1. boron nitride (space group P-6m2, hexagonal), Be_B center (site 1 of 2), 1 in 18: rev-vdW-DF2 substitutional energy 3.2 eV
2. delta′-niobium(III) nitride: PBEsol cell volume per atom 10 Å³ per atom [lab value: volume = 10.55 Å³/atom (diffraction)]
3. cadmium(II) telluride, (110) surface plane, 11.5 Å film: Stillinger-Weber (force field) (remark: doubtful: this method may have relaxed the cell to another structure than the given one) specific surface energy 0.6 J m-2
4. Al7InP3As2Sb3 (space group Pm, monoclinic): PET-OMAD-S (machine-learned potential) incompressibility 62 GPa
5. TiIrO4 (space group Cmmm, orthorhombic), (100) surface plane, 9.5 Å film: r2SCAN+D3(BJ)-ATM average DOS within approximately ±0.2 eV of the Fermi level 0.522 states/eV per atom
6. TaMoS2Te2 (space group P-6m2), neutral Te-on-Ta antisite, 24-atom cell: r2SCAN+rVV10 (remark: doubtful) average DOS within approximately ±0.4 eV of the Fermi level 0.359 states/eV per atom
7. 3C-SiC (space group F-43m): PBEsol lattice constant a 4.357 Å, density 3.220 g/cm3, nearest-neighbor distance averaged over all atoms 1.887 Å, avg. distance from C to its 4 NNs 1.887 Å [lab value: a = 4.36 Å (3C, 298 K), density = 3.2 g/cm³ (β, powder)]
8. barium zinc oxide (space group P3_121, trigonal), (10-10) surface plane, 6.8 Å film: PBEsol specific surface energy 0.9 J m-2
9. InScN2 (space group P3m1, trigonal), Cd_Sc center, under -1% of biaxial strain in the (0001) plane, 1 in 9: PBEsol lattice constant a 3.500 Å, unit-cell edge length c 5.577 Å, average bond length at the dopant site (4 nearest neighbors) 2.235 Å, lattice volume change on a per-atom basis 0.829 %
10. iron palladium (space group R-3m, rhombohedral), (11-20) surface plane, 5.4 Å film: PBEsol workfunction 4.3 eV
11. ZrTi4N5 (space group I4/m, tetragonal), (001) surface plane, 4.3 Å film: PBEsol (remark: doubtful: it includes the strain energy of another functional's geometry) specific surface energy 1.6 J m-2
12. Nb4BCP2 (space group P-3m1, trigonal), V_C^0 center, 32-atom cell, from the pure elements: PBEsol formation energy E_f 2.0 eV
13. Sn4Si3GeO16 (space group Imm2, orthorhombic): LDA (remark: doubtful: it includes the strain energy of another functional's geometry) E_f -2.2 eV/atom
14. K4AgAuSb2 (space group C2/m, monoclinic): vdW-DF-C09 E_f -0.5 eV/atom
15. Al2B2P3Sb (space group P1, triclinic): PBEsol average DOS within approximately ±0.4 eV of the Fermi level 0.181 states/eV per atom
16. InGa3Se4 (space group P3m1, trigonal), Sn_In center, 1 in 4: r2SCAN+D3(BJ) lattice constant a 3.832 Å, average bond length at the dopant site (4 nearest neighbors) 2.677 Å
17. CuPt-ordered GaAlAs2 (space group R3m, rhombohedral), (11-20) surface plane, 8.1 Å film: HSE06 VBM depth below vacuum 5.6 eV
18. yttrium orthoniobate (space group P2/c, monoclinic), H_O center (4-fold site), 1 in 16: PBEsol total spin moment ms of the cell 1 μB, maximum local spin moment 0.409 μB
19. Au2BiSbTe4 (space group P1, triclinic): PBE+D3(BJ) calculated energy gap between occupied and unoccupied states 0.000 eV
20. CaMg2Bi2 (space group P-3m1, trigonal), (0001) surface plane, 15.2 Å film: PBE specific surface energy 0.5 J m-2
21. MoWS4 (space group P-6m2), V substituting for Mo, under -1% of biaxial strain in the (0001) plane, 1 in 4: LDA calculated largest Eg near the Fermi energy 0.651 eV, calculated energy gap between occupied and unoccupied states 0.000 eV [lab value: undoped MoWS4 (alloy, P63/mmc): band gap = 1.4 eV (photoluminescence at ambient conditions)]
22. chalcopyrite MgSiN2 (space group I-42d), (110) surface, 6.5 Å film: PW91 (remark: doubtful: it includes the strain energy of another functional's geometry) specific surface energy 2.0 J m-2
23. hafnium(III) nitride (space group P6_3mc, hexagonal), (11-20) surface plane, 3.5 Å film: PBEsol calculated E_gap 0.0 eV [lab value: bulk HfN (Fm-3m): band gap = 0 eV (a metal, no gap)]
24. ZrTiN2 (space group R-3m, rhombohedral): vdW-DF-cx (remark: doubtful: it includes the strain energy of another functional's geometry) E_f -1.9 eV/atom
25. HfTiO4 (space group Pmma), Pd substituting for Ti, 12.5% Pd: PBEsol lattice constant a 3.891 Å, b 3.884 Å, unit-cell edge length c 10.00 Å, average bond length at the dopant site (6 nearest neighbors) 1.999 Å, lattice volume change on a per-atom basis 0.287 %
26. Sc4AlInN6 (space group C2/m, monoclinic): PW91 (remark: doubtful: it includes the strain energy of another functional's geometry) mixing energy relative to Sc2InN3 and Sc2AlN3 in the Immm structure 9.354 meV/atom
27. HfTa2Nb2C5 (space group Imm2, orthorhombic), (010) surface plane, 4.5 Å film: PBEsol (remark: doubtful: the k-mesh, or the interpolation on it, may be too coarse) average DOS within approximately ±0.2 eV of the Fermi level 0.366 states/eV per atom
28. CrB-type vanadium monoboride: PBEsol average DOS within approximately ±0.2 eV of the Fermi level 0.310 states/eV per atom, mean Fermi speed 3.850 10⁵ m/s
29. GeSi2N4 (space group P2_1/m, monoclinic), (010) surface plane, 7.4 Å film: PBEsol CBM depth below vacuum 4.8 eV
30. niobium(II) oxide (space group Pm-3m, cubic), (110) surface plane, 13.8 Å film: PBEsol nearest-neighbor distance averaged over all atoms 2.068 Å, film thickness (nucleus to nucleus) 11.91 Å, shortest interatomic distance 2.026 Å
31. In2AlSb2As (space group P3m1, trigonal), As_In^0 center (next to 4 Sb), 24-atom cell: PBEsol average outward relaxation of the first-neighbor shell around the defect -0.009 Å, largest host-atom relaxation distance 0.029 Å
32. mitrofanovite Pt3Te4 (space group R-3m), Br substituting for Te (site 2 of 2), 1 in 16: PBE+D3(BJ) substitutional energy 0.4 eV